First-principles data

We ran Boltzmann equation in r2SCAN on xenotime yttrium phosphate (temperature: 300, grain: 20) and found that its orientation-averaged phonon thermal conductivity at room temperature from r²SCAN Boltzmann transport calculations is 17.23 W/m·K, its lowest directional κL at room temperature (r2SCAN, phonon BTE) is 14.67 W/m·K, its r2SCAN Boltzmann-transport lattice thermal conductivity anisotropy (highest/lowest direction) at room temperature is 1.52, its average phonon linewidth-to-frequency ratio at room temperature from the Boltzmann transport equation with r2SCAN is 0.9 %, its off-diagonal fraction κOD/κL at room temperature (BTE, r2SCAN) is 2 % and its r2SCAN lattice thermal conductivity at room temperature for a grain size of 20 nm is 6.1 W/m·K. As measured, it has a thermal conductivity of 12.02 W/(m K) (polycrystal, 98% dense, 293 K, from thermal diffusivity and specific heat).